Calculated properties

With DD-r2SCANH, we obtain for 1T-tin diselenide (shear strain of +1.5% between the [11-20] and [1-100] directions) a calculated band-gap energy of 1.52 eV. In experiments on unstrained SnSe2 (P-3m1), the band gap is 1.0 eV.
With HISS, we obtain for monoclinic CoFCl [#11] a calculated band-gap energy of 5.55 eV.
With PBE0-1/3, we obtain for orthorhombic AgRhSnS4 [#74] a calculated band-gap energy of 2.99 eV.
With HSE06+D3, we obtain for trigonal AlSCl [#156] a calculated band-gap energy of 4.96 eV.
With HISS, we obtain for tetragonal MgTi2Rh [#99] (P = 6 GPa) a calculated band-gap energy of 0.00 eV.
With HSE06, we obtain for trigonal ordered InP0.25Sb0.75 [#156] a calculated band-gap energy of 0.00 eV.
With PBEsol, we obtain for CsIO3 [Pmn21] (remark: doubtful) a calculated band-gap energy of 2.64 eV. When CsIO3 (R3m) is measured, the band gap is 4.2 eV (powder).
With vdW-DF-cx, we obtain for orthorhombic ScNb5 [#65] a calculated band-gap energy of 0.00 eV.
Calculations on tetragonal Sr3BeN2O [#123] with mTASK yield a calculated band-gap energy of 2.79 eV.
Calculations on tetragonal Al4N2PAs [#111] with PBEsol yield a calculated band-gap energy of 0.00 eV.
With PBE0-1/3, we obtain for Sb2SO6 [C2/c] (-1.5% biaxial strain in the (010) plane) a calculated band-gap energy of 5.66 eV.
Calculations on rhombohedral HgZn2S3 [#160] with HSE06 yield a calculated band-gap energy of 1.75 eV.
With optB86b-vdW, we obtain for orthorhombic boron monosulfide [#42] a calculated band-gap energy of 1.99 eV. As measured, BS (rhombohedral (r-BS), R-3m) has an optical gap of 3.1 eV (powder, absorption onset at 400 nm, p-type, UV-vis absorption).
With HSE06, we obtain for SrRhGe3 [I4mm] (at 10 GPa) a calculated band-gap energy of 0.00 eV.
Calculations on cubic ordered Ge0.5Si2.5N4 [#216] (P = 2 GPa) with DD-r2SCANH yield a calculated band-gap energy of 5.51 eV.
Calculations on Cu3Zn2Al [Cmmm] with LDA yield a calculated band-gap energy of 0.00 eV.
With r2SCAN0, we obtain for CdAlInGeSbAs3 [P1] a calculated band-gap energy of 1.58 eV.
Calculations on ZrIrCoAl [F-43m] with HSE06 yield a calculated band-gap energy of 0.00 eV.
With rev-vdW-DF2, we obtain for trigonal SnInAsSe [#156] a calculated band-gap energy of 0.17 eV.
With HSE12, we obtain for orthorhombic tin dioxide [#61] a calculated band-gap energy of 3.62 eV. As measured, SnO2 (rutile, P42/mnm) has a band gap of 3.6 eV (single crystal).
Calculations on hexagonal molybdenum dinitride [#187] with HSE06 yield a calculated band-gap energy of 1.39 eV.
Calculations on FrRb2Ag3P2 [R-3m] with LAK yield a calculated band-gap energy of 1.77 eV.
With HSE06, we obtain for orthorhombic Lu3GaO6 [#36] (P = 12 GPa) a calculated band-gap energy of 5.38 eV.
With r2SCAN, we obtain for cubic ordered Hf0.25Zr0.75RuSb [#215] a calculated band-gap energy of 0.00 eV.
Calculations on rhombohedral ordered Mg0.25Hg0.25Zn0.5S [#160] (biaxial ε_∥ = +1.2%, (0001) plane) with PBEsol yield a calculated band-gap energy of 0.88 eV.
Calculations on YScSi [P4/nmm] with HSEsol yield a calculated band-gap energy of 0.00 eV.
With DSH, we obtain for trigonal KHf2N3 [#164] a calculated band-gap energy of 3.08 eV.
With r2SCAN, we obtain for monoclinic Sn4HgPbS2Te4 [#8] a calculated band-gap energy of 0.66 eV.
With r2SCAN, we obtain for ZnSiO3 [Amm2] (on the lattice of ZnGeO3) a calculated band-gap energy of 3.23 eV.
Calculations on tetragonal CaHgF4 [#123] (superlattice with 1/1 periodicity) with DSH yield a calculated band-gap energy of 6.95 eV.
With r2SCAN+rVV10, we obtain for MgZn4Se5 [I-4m2] a calculated band-gap energy of 2.08 eV.
Calculations on tetragonal Na2CsNbO4 [#121] (biaxial ε_∥ = -2%, (001) plane) with PBEsol yield a calculated band-gap energy of 3.92 eV.